DFT results

| compound | space group | method | result | experiment |
|---|---|---|---|---|
| Ni4ZrSrSi4 | P4mm | SevenNet-l3i5 (machine-learned potential) | C44 47.83 GPa; Poisson's ratio (Voigt–Reuss–Hill average) 0.333; longitudinal wave velocity of the polycrystalline aggregate 5.128 km s⁻¹; polycrystalline transverse sound velocity 2.568 km s⁻¹; θ_D from the mean sound velocity 348.9 K | - |
| VZrN2 | R-3m | PET-OMat-S (machine-learned potential) | C44 160.4 GPa; Poisson's ratio (Voigt–Reuss–Hill average) 0.267; longitudinal wave velocity of the polycrystalline aggregate 7.639 km s⁻¹; polycrystalline transverse sound velocity 4.307 km s⁻¹; θ_D from the mean sound velocity 650.5 K | - |
| SnHfSSe3 | P3m1 | PET-OMAD-S+D3(BJ) (machine-learned potential) | C44 15.26 GPa; Poisson's ratio (Voigt–Reuss–Hill average) 0.249 | - |
| InGa7S8 | P3m1 | SevenNet-0+D3(BJ) (machine-learned potential) | C44 8.24 GPa | - |
| TiAsCl | P3m1 | PET-OMAD-S+D3(BJ) (machine-learned potential) | C44 27.61 GPa | - |
| GaCN2 | P63/mmc | PET-OMAD-S (machine-learned potential) | C44 52.65 GPa | - |
| SnPbCs2Cl6 | P4/mmm | PET-OMat-S (machine-learned potential) | C44 5.37 GPa | - |
| trigonal Te | - | PET-OMat-S (machine-learned potential) | C44 23.36 GPa; Poisson's ratio (Voigt–Reuss–Hill average) 0.291; longitudinal wave velocity of the polycrystalline aggregate 2.567 km s⁻¹; polycrystalline transverse sound velocity 1.393 km s⁻¹; θ_D from the mean sound velocity 141.2 K | C44 30.94 GPa (trigonal, single crystal, 298 K), Poisson's ratio 0.33 (hexagonal), longitudinal speed of sound 2610 m/s, or 2.61 km/s (hexagonal, 293 K), transverse speed of sound 1.41 km/s (polycrystal, 98% dense, ultrasonic pulse-echo), Debye temperature 153 K (low-temperature value) |
| Co3Mo3Ge2Si | P-6 | MACE-MPA-0 (machine-learned potential) | C44 114.1 GPa | - |
| In2AlP2As | P3m1 | PET-MAD-S 1.6 (machine-learned potential) | C44 29.53 GPa | - |
| L12 InLa3 | Pm-3m | LDA | C44 25.95 GPa; Poisson's ratio (Voigt–Reuss–Hill average) 0.304; longitudinal wave velocity of the polycrystalline aggregate 3.174 km s⁻¹; polycrystalline transverse sound velocity 1.683 km s⁻¹; θ_D from the mean sound velocity 179.2 K | - |
| CdI2-type HfS2 | - | PET-OMat-S+D3(BJ) (machine-learned potential) | C44 14.24 GPa; Poisson's ratio (Voigt–Reuss–Hill average) 0.219 | - |
| fcc Cu | - | r²SCAN | C44 91.58 GPa; Poisson's ratio (Voigt–Reuss–Hill average) 0.342; longitudinal wave velocity of the polycrystalline aggregate 5.098 km s⁻¹; polycrystalline transverse sound velocity 2.500 km s⁻¹; θ_D from the mean sound velocity 370.9 K | C44 75.42 GPa (295 K, reviewed average of published adiabatic measurements), Poisson's ratio 0.36 (298 K), longitudinal speed of sound 5010 m/s (298 K, rolled), transverse speed of sound 2325 m/s (298 K, annealed), Debye temperature 315 K (fcc) |
| Au | Fm-3m | PBE | C44 28.68 GPa; Poisson's ratio (Voigt–Reuss–Hill average) 0.432; longitudinal wave velocity of the polycrystalline aggregate 3.041 km s⁻¹; polycrystalline transverse sound velocity 1.051 km s⁻¹; θ_D from the mean sound velocity 135.3 K | C44 42 GPa (cubic, single crystal, 296.5 K), Poisson's ratio 0.4269 (298 K, quasi-isotropic), longitudinal speed of sound 3.24 km/s (approximate), transverse speed of sound 1200 m/s (293 K, hard-drawn), Debye temperature 165 K (fcc, 0 K, calorimetric) |
| MoSiC2 | P3m1 | PET-MAD-S 1.6 (machine-learned potential) | C44 50.24 GPa; Poisson's ratio (Voigt–Reuss–Hill average) 0.325; longitudinal wave velocity of the polycrystalline aggregate 7.807 km s⁻¹; polycrystalline transverse sound velocity 3.976 km s⁻¹; θ_D from the mean sound velocity 588.1 K | - |
| NbSnBa2O6 | P4/mmm | SevenNet-l3i5 (machine-learned potential) | C44 71.03 GPa; Poisson's ratio (Voigt–Reuss–Hill average) 0.254; longitudinal wave velocity of the polycrystalline aggregate 6.016 km s⁻¹; polycrystalline transverse sound velocity 3.457 km s⁻¹; θ_D from the mean sound velocity 466.7 K | - |